First-principles data

Within r2SCAN, Zr6CN5 (P4/mmm, no. 123) is found to have an average volume per atom of 12.2 A^3/atom.
Within PET-OMAD-S+D3(BJ) (machine-learned potential), CdHgMg5S7 (R3m, no. 160) is found to have a bulk modulus K of 61 GPa.
Within HSE06, Na3As (Pm-3m, no. 221) is found to have an average volume per atom of 44.3 A^3/atom. When Na3As (P63/mmc) is measured, the volume is 25.17 Å³/atom (diffraction).
CuHg2GaTe2SeS (P1, no. 1) was studied in LDA, where its enthalpy of mixing ΔH_mix from the Cm end members CuHg2GaTe3S and CuHg2GaSe3S equals 1.151 meV/atom.
Within HSE06, Fr2Tl2I3Br (Pm, no. 6) (uniaxial [001] strain of -1%) (remark: without LO-TO splitting) is found to have a highest Γ-point phonon frequency of 69 cm^-1.
Mg2Cd3ZnTe6 (P-4m2, no. 115) was studied in PBEsol (remark: doubtful), where its mean high-frequency relative permittivity equals 7.596, its mean phonon thermal conductivity κph at a temperature of 300 K equals 4.249 W/(m K), its phonon thermal conductivity perpendicular to the c-axis at 300 K equals 4.614 W/(m K), its c-axis lattice thermal conductivity at 300 K equals 3.520 W/(m K), its mean κ_lat of the monoisotopic crystal at T = 300 K equals 4.322 W/(m K) and its long-wavelength index of refraction (isotropic average) equals 2.756.
Within PBEsol, LiAgAl2Se4 (I-4) is found to have a single-crystal elastic constant C33 of 61.01 GPa, a single-crystal elastic constant C44 of 24.82 GPa, an isotropic Poisson ratio (VRH) of 0.337, a longitudinal wave velocity of the polycrystalline aggregate of 4.112 km/s, a speed of sound (shear waves, polycrystal) of 2.040 km/s and an elastic Debye temperature θD of 238.2 K.
Within HSE06, MnAg2AuS4 (I-42m, no. 121) ((001) plane strained biaxially by -0.5%) is found to have a magnetic moment of 0.25 μ_B/atom.
Within AM05, Ba3La3AlGa2Si3 (C2) is found to have a DOS near EF (about ±0.4 eV) of 0.727 states/eV per atom.
Mg5S3SeTe (Imm2, no. 44) (at 0.5 GPa) was studied in r2SCAN0, where its computed band gap Eg equals 3.55 eV.
Ca2SnO4 (I4/mmm, no. 139) was studied in PET-OMAD-S+D3(BJ) (machine-learned potential), where its average volume per atom equals 13.4 A^3/atom. Measurements on Ca2SnO4 (Pbam) find a volume of 13.02 Å³/atom (diffraction).
Within RS-DDH, ordered Sr0.75Ca0.25O (Pm-3m, no. 221) (uniaxial [001] strain of -1%) is found to have a computed minimum direct energy gap of 5.568 eV.
Zr3PtCu2Zn3 (P-62m, no. 189) was studied in PET-OMat-S (machine-learned potential) (remark: doubtful: it relaxed to a cell whose proportions differ from the given one's by over 8%), where its lowest optical-branch frequency at the BZ center (negative for an imaginary mode) equals 100.9 cm^-1.
Within PBEsol, Nb2Fe3Sn2 (R3m, no. 160) is found to have an average volume per atom of 15.3 A^3/atom.
Within PBEsol, ordered Cd0.5Zn0.5S (P3m1, no. 156) ((0001) plane strained biaxially by +2%) is found to have a lowest optical-branch frequency at the BZ center (negative for an imaginary mode) of 53.46 cm^-1, a mean high-frequency relative permittivity of 6.219 and a long-wavelength index of refraction (isotropic average) of 2.494.
Within HSE06, Ca3Hf2ZrN6 (C2/m, no. 12) is found to have an average distance from Hf to its 6 nearest neighbors of 2.236 Å and an average distance from Zr to its 6 nearest neighbors of 2.246 Å.